## Fe5B2Si (space group I4/mcm)
RPBE results
net spin moment: 1.11 μB/atom
measured: saturation moment per atom = 1.169 μB (tetragonal Cr5B3-type, powder, 10 K, M(H) magnetisation)

## Fe5Si3 (space group P63/mcm), -3.6% biaxial strain in the (0001) plane, other dimensions held
GGA-PBEsol results
average nearest-neighbor distance: 2.226 Å
shortest Si–neighbor distance in the first coordination shell: 2.212 Å
maximum first-shell bond length around silicon: 2.650 Å

## 6H-ZnSe (space group P63mc)
RPBE results
electron effective mass m*: 0.11 mₑ
measured: ZnSe (zincblende, F-43m): electron mass = 0.14 m_e

## GaAlNP (space group Pmm2, #25), +1% uniaxial strain parallel to [100]
GGA-PBE results
volume per atom: 15.6 Å^3/atom

## zinc-blende HgSe (space group F-43m, #216)
PET-MAD-S 1.6+D3(BJ) (machine-learned potential) results
Hill-averaged shear modulus GH: 11.68 GPa
Young's modulus (Voigt–Reuss–Hill average): 32.41 GPa
elastic modulus C11: 55.74 GPa
elastic modulus C12: 44.50 GPa
elastic modulus C44: 18.96 GPa
Voigt-Reuss-Hill Poisson ratio ν_VRH: 0.388
measured: shear modulus = 14.8 GPa (isotropic average of measured elastic constants), C11 = 61 GPa (cubic), C12 = 46.4 GPa (ultrasonic), C44 = 22.01 GPa (300 K, 10 MHz ultrasonic pulse-echo), Poisson's ratio = 0.361 (isotropic average of measured elastic constants)

## CuSbS2 (space group R-3m, #166)
SevenNet-0 (machine-learned potential) results
ΔHf: -0.09 eV/atom
measured: CuSbS2 (Pnma): formation enthalpy = -127 kJ/mol (at 298 K, by electromotive force measurements)

## HfTi3O8 (hafnium titanium oxide) (space group C222, #21), +3% (010) biaxial strain
GGA-PBEsol results
unit-cell edge length a: 5.575 Å
lattice parameter b: 9.470 Å
unit-cell parameter c: 5.582 Å
calculated density: 5.073 g/cm3
average nearest-neighbor distance: 1.980 Å
shortest Ti–neighbor distance in the first coordination shell: 1.956 Å

## hexagonal close-packed Ru
BLYP results
minimum optical phonon frequency ω_min at the Γ point (imaginary modes negative): 173.7 cm^-1

## L12 SnNi3 (space group Pm-3m)
PET-OMat-S (machine-learned potential) results
volume per atom: 12.9 Å^3/atom
measured: volume = 13.03 Å³/atom (diffraction)

## In6P3As2Sb (space group P1, #1)
MACE-MPA-0+D3(BJ) (machine-learned potential) results
volume per atom: 28.0 Å^3/atom

## WMo3Se5Te3 (space group P3m1, #156), 4 GPa
rev-vdW-DF2 results
volume per atom: 20.7 Å^3/atom

## CuGaCl4 (copper gallium chloride) (space group P2/m, #10)
PBE0+D4 results
theoretical lowest direct bandgap: 3.041 eV

## Ni-Cu-Al compound Ni6CuAl (space group P4/mmm, #123), shear strain of +3.6% between the [001] and [110] directions
MACE-MPA-0 (machine-learned potential) results
energy relative to the unstrained structure: 5.611 meV/atom
shearing stress: 4.448 GPa

## diamond-cubic Ge
GGA-PBE results
Voigt-Reuss-Hill Poisson ratio ν_VRH: 0.198
estimated Vickers hardness (empirical correlation): 6.774 GPa
longitudinal acoustic velocity (polycrystalline average): 4.859 km/s
polycrystalline shear wave velocity: 2.982 km/s
Debye temperature from elastic wave velocities: 340.1 K
measured: Poisson's ratio = 0.27 (298 K), Knoop hardness = 780 kgf/mm² (diamond, 300 K), longitudinal speed of sound = 5.41 km/s, transverse speed of sound = 3.1 km/s (293 K), Debye temperature = 362 K (value at 0 K)

## ZnAl2Se4 (zinc aluminum selenide) (space group Aem2, #39)
r²SCAN results
remark: doubtful: it includes the strain energy of another functional's geometry
ΔHf: -0.97 eV/atom

## AlB3N2P2 (space group P-6m2, #187)
LDA results
ΔHf: -0.21 eV/atom

## Al3N2P (space group P3m1)
PET-OMat-S (machine-learned potential) results
minimum optical phonon frequency ω_min at the Γ point (imaginary modes negative): 140.3 cm^-1

## BaAl2SnO6 (space group R32), at 4.5 GPa
GGA-PBE results
volume per atom: 11.1 Å^3/atom

## In2Ga2N3As (space group P3m1, #156), 2 GPa
LDA results
remark: doubtful: the k-mesh, or the interpolation on it, may be too coarse
D(E) averaged from about 0.2 eV below to about 0.2 eV above EF: 0.203 states/eV per atom

## B2NP (space group Pmm2, #25), 1.5 GPa
SevenNet-0+D3(BJ) (machine-learned potential) results
remark: doubtful: it relaxed to a cell whose proportions differ from the given one's by over 8%
volume per atom: 12.0 Å^3/atom

## WMoS2Se2 (space group P3m1, #156), +1.5% biaxial strain parallel to (0001), zero out-of-plane strain
PBE+D3(BJ) results
average nearest-neighbor distance: 2.459 Å
shortest Se–neighbor distance in the first coordination shell: 2.531 Å
maximum first-shell bond length around selenium: 2.538 Å

## GaP (gallium phosphide) (space group R-3m, #166)
GGA-PBEsol results
electron effective mass m*: 0.27 mₑ
measured: GaP (zincblende, F-43m): electron mass = 0.35 m_e

## CdZnSeS (space group Pmm2, #25), -2% (001) biaxial strain
PBE+D4 results
energy relative to the unstrained structure: 3.658 meV/atom
⟨σ∥⟩ (tension positive): -1.234 GPa

## HfZrGe2O8 (space group I-4, #82), 2.5 GPa
GGA-PBE results
volumetric change: -1.161 %

## BaSrHf2O6 (barium strontium hafnium oxide) (space group Imm2, #44)
r²SCAN results
maximum first-shell bond length around strontium: 2.714 Å

## KScHf2O6 (potassium scandium hafnium oxide) (space group Amm2, #38)
SCAN results
remark: doubtful
electron effective mass m*: 2.12 mₑ

## SrSnHf2O6 (strontium tin hafnium oxide) (space group P4/mmm, #123), 2 GPa
HSE06@PBE results
theoretical VBM–CBM gap: 4.16 eV

## Ge2SbAsTe5 (space group P3m1, #156), +0.5% (0001) biaxial strain
PBE0@PBE results
remark: doubtful: the step to a band edge, which was taken from another method's bands, may not hold here
theoretical VBM–CBM gap: 0.88 eV

## V3Ge (vanadium germanide) (space group Pm-3n, #223), keeping the Cr3Ge lattice
GGA-PBEsol results
D(E) averaged from about 0.2 eV below to about 0.2 eV above EF: 1.426 states/eV per atom
maximum local spin moment: 0.000 Bohr magnetons

## CuTe2I (space group P2_1/c, #14)
HSE results
theoretical lowest direct bandgap: 1.627 eV
measured: optical gap = 1.2 eV (single crystal, 298 K, spectral reflectance)

## Mg3Cd2Zn3Se8 (magnesium cadmium zinc selenide) (space group Cmm2, #35)
PBE+D3(BJ) results
directionally averaged hole effective mass (harmonic mean): 0.327 mₑ

## HgCdC2O6 (space group R-3, #148)
PET-OMat-S+D3(BJ) (machine-learned potential) results
volume per atom: 12.2 Å^3/atom